revPBE0+SOC run on YScN₂ in #59, lattice fixed to that of ScInN₂ finished: calculated E_g^dir = 1.508 eV
DFT-r2SCAN run on Al₂CuAuSe₄ in #82, applied [100]–[001] shear of +3.38% finished: calculated E_g^dir = 1.371 eV
DFT-HSE06 run on Ca3SrNb2O9 in P-3m1 finished: calculated E_g^dir = 4.508 eV
DSH run on K₂RbFrOI₂ in #107 finished: calculated E_g^dir = 4.267 eV
DD-r2SCANH run on SiBiTe₃ in #148 finished: calculated E_g^dir = 1.343 eV; vs measured: band gap 0.25 eV (infrared absorption edge)
DFT-HSE06 run on InAl2PAs2 in Cm finished: calculated E_g^dir = 2.026 eV
HSEsol run on LaAgCdP2 in P3m1 finished: calculated E_g^dir = 1.448 eV
DFT-HSE06 run on AlSc₂N₃ in #139, +0.75% axial strain in the [001] direction finished: calculated E_g^dir = 1.495 eV, energy relative to the unstrained structure = 0.568 meV per atom, uniaxial normal stress (compression negative) = 2.406 GPa
DD-RSH-CAM run on Zn₃AsCl₂I in #6, lattice fixed to that of Zn₃PCl₂I finished: calculated E_g^dir = 2.938 eV
DFT-PBEsol run on HfSiO₄ in #141, -2% axial strain in the [110] direction finished: calculated E_g^dir = 5.740 eV
DFT-HSE06 run on ScBr2I in Cmcm finished: calculated E_g^dir = 2.499 eV
DFT-HSE06 run on Ag₈SF₆ in #148, biaxially strained by +1.5% in the (101̄0) plane finished: calculated E_g^dir = 1.291 eV
r2SCAN0 run on brookite TiO₂ in #61 finished: calculated E_g^dir = 4.967 eV; vs measured: band gap 3.0 eV (brookite)
HISS run on Au₃RbSi in #160, (112̄0) in-plane biaxial strain of +1.5%, no out-of-plane cell relaxation finished: calculated E_g^dir = 0.314 eV, energy relative to the unstrained structure = 4.507 meV per atom, average in-plane normal stress (+ tensile, − compressive) = 1.979 GPa
HSE06+D3(BJ) run on SnZrHfS₆ in #8, (001) in-plane biaxial strain of +2%, no out-of-plane cell relaxation finished: calculated E_g^dir = 1.790 eV, energy relative to the unstrained structure = 9.197 meV per atom, average in-plane normal stress (+ tensile, − compressive) = 3.266 GPa
DD-r2SCANH run on Ac₂O₃ in #164, under 4 GPa pressure finished: calculated E_g^dir = 6.156 eV
HISS+SOC run on Zn₂BeS₃ in #44 finished: calculated E_g^dir = 4.709 eV
DFT (LDA) run on Ag₂O₃ in #43 finished: calculated E_g^dir = 0.561 eV
rev-vdW-DF2 run on WCa₃O₆ in #14, applied [100]–[010] shear of +1.5% finished: calculated E_g^dir = 3.520 eV
GW (G₀W₀@r2SCAN) run on HgCd₃S₃Te in #160 finished: calculated E_g^dir = 1.172 eV
DD-PBE0 run on rhombohedral TiBaO₃, +0.5% axial strain in the [112̄0] direction finished: calculated E_g^dir = 4.097 eV; vs measured: unstrained TiBaO3 (tetragonal, P4mm): smallest direct gap 3.05 eV (single crystal, 298 K, from k^2 extrapolation, optical absorption edge)
DFT-HSE06 run on GaAl₃In₂As₄P₂ in #8, under 2 GPa pressure finished: calculated E_g^dir = 1.516 eV
B3LYP run on Al₂CO in #115 finished: calculated E_g^dir = 2.930 eV
MGGAC run on TiSrN₂ in #129 finished: calculated E_g^dir = 1.418 eV; vs measured: band gap 1.63 eV (polycrystal, optical absorption edge)